* PtS2F2 [C2/m], at 1.5 GPa: r²SCAN+rVV10 volume 17.7 Å³/atom
* HfPdSb [P-62m], +0.5% biaxial strain in the (0001) plane: PBEsol volume 19.1 Å³/atom
* tetragonal CaLaZn [I4mm, no. 107], +0.8% strain applied along the [100] axis: MACE-MPA-0 (machine-learned potential) volume 31.1 Å³/atom
* tetragonal Nb2MnPd9 [P4/mmm, no. 123]: PET-OMat-S (machine-learned potential) volume 15.5 Å³/atom
* tetragonal FePtPdNi5 [P4/mmm, no. 123]: EAM (force field) volume 11.8 Å³/atom
* orthorhombic C4H10N2O4 [P212121, no. 19], -1.5% biaxial strain parallel to (001): r²SCAN+D3(BJ) volume 7.6 Å³/atom [measured: unstrained C4H10N2O4 (P212121): volume = 8.11 Å³/atom (diffraction)]
* orthorhombic Ge2Si11C [Imm2, no. 44], under 6 GPa pressure: GFN1-xTB (tight binding) volume 19.3 Å³/atom
* Bi2O2Te [I4/mmm], +1.6% biaxial strain in the (100) plane: SCAN+rVV10 volume 20.5 Å³/atom
* tetragonal DyCu2Si2 [I4/mmm, no. 139]: SevenNet-l3i5 (machine-learned potential) volume 15.7 Å³/atom
* MgIn2Se4 [R-3m]: rev-vdW-DF2 volume 27.6 Å³/atom
* trigonal Mg2CdZnS4 [P3m1, no. 156]: MACE-MPA-0 (machine-learned potential) volume 23.2 Å³/atom
* cubic Ti3Ag [Pm-3m, no. 221]: r²SCAN+rVV10 volume 16.8 Å³/atom [measured: Ti3Ag (P4/mmm): volume = 17.31 Å³/atom (diffraction)]